Simulation summary

ordered MgSe0.2S0.8 in I4/mmm
functional: DFT-r2SCAN
shear modulus of elasticity: 55 GPa
Young modulus: 132 GPa

AlCo3Y2 in R-3m, double counting: fixed, bands: r2scan, kelvin: 600
functional: r2SCAN+DMFT at 600 K with a fixed double counting
smaller of the magnetic-ion shares of the valence and conduction band edge states in DMFT, taken as 0 when no gap exists or a wide band sets it: 0.00 %

antiperovskite CEr3In in Pm-3m
functional: DFT-r2SCAN
E_f: -0.72 eV per atom

K2NiP in Cmcm, u: 5.5, double counting: fixed, kelvin: 600
functional: PBEsol+DMFT at 600 K with U = 5.5 eV and a fixed double counting, paramagnetic
PM-state E_gap (DMFT): 0.0 eV
DMFT mass enhancement: 1.96
Sommerfeld constant per formula unit calculated within DMFT: 15.2 mJ/(mol K²)
largest dynamically screened local magnetic moment along a single axis in the paramagnetic phase (DMFT): 0.50 μB
maximum instantaneous local moment along a single axis (DMFT): 1.04 μB

AlO5SnY in Pbam
functional: r2SCAN+rVV10
E_f: -2.97 eV per atom

rock-salt VH in Fm-3m, (111) surface
functional: DFT-r2SCAN
vacuum work function: 4.57 eV

NaCl-type SSc
functional: r2SCAN+rVV10
atomic volume: 17.5 A^3/atom
experiment: volume 17.23 Å³/atom (diffraction)

(0001)-oriented Co7H surface in R-3m, terminated at a different atomic plane
functional: DFT-PBEsol
surface energy: 1.64 J/m²

Au3Se2Tl in P-3m1
functional: r2SCAN+rVV10
E_f: -0.12 eV per atom

Cu3O8P2 in P21/c
functional: DFT-r2SCAN
calculated energy band gap: 1.21 eV

LiCa2Mn2Si5O14(OH) in P-1
functional: r2SCAN+U
density: 3.25 g cm⁻³
decomposition energy ΔEd (compound minus competing phases): -8 meV atom⁻¹
experiment: density 3.27 g/cm³ (lithiomarsturite, calculated from X-ray cell)

Nd2TiVO6 in P21/c, (111) surface
functional: DFT-r2SCAN
remark: 4f levels left out
IP: 3.43 eV

rock-salt CdS
functional: r2SCAN+rVV10
magnetization M: 0.00 μB/atom

(110)-oriented Mn3O4Sr surface in P-43m
functional: r2SCAN+U
surface energy: 0.72 J/m²

Ag2Fe2ZrO5 in P1
functional: r2SCAN+U
E_f: -1.90 eV per atom

Cu2O6SeTi in P-1
functional: r2SCAN+rVV10
remark: the magnetic order is undecided
maximum local magnetic moment: 0.67 μB
volume magnetization μ0M: 0.19 T
energy advantage of parallel spin alignment over the best alternative arrangement: 0.0 meV per magnetic atom